DFT results

hexagonal diamond elemental tin was studied in GFN1-xTB (tight binding), where its bulk modulus equals 58 GPa. Experimentally, Sn (β, I41/amd) has a bulk modulus of 58.2 GPa (293 K).
wurtzite InP (P63mc) was studied in DFT-PBE, where its bulk modulus equals 59 GPa. Experiment gives InP (F-43m) a bulk modulus of 71 GPa (from measured elastic constants).